First-principles data

According to r²SCAN, Ti2Ge in I4/mcm has a volume of 16.1 Å³/atom.

According to r²SCAN, Hf₄N₄Sc in #87 has a volume of 12.9 Å³/atom.

According to HSE06+D3, tetragonal bismuth oxychloride has a volume of 18.0 Å³/atom. When BiOCl (P4/nmm) is measured, the volume is 18.59 Å³/atom (diffraction).

At the r2SCAN+rVV10 level, AlCHf₃ in #63 shows a volume of 17.2 Å³/atom.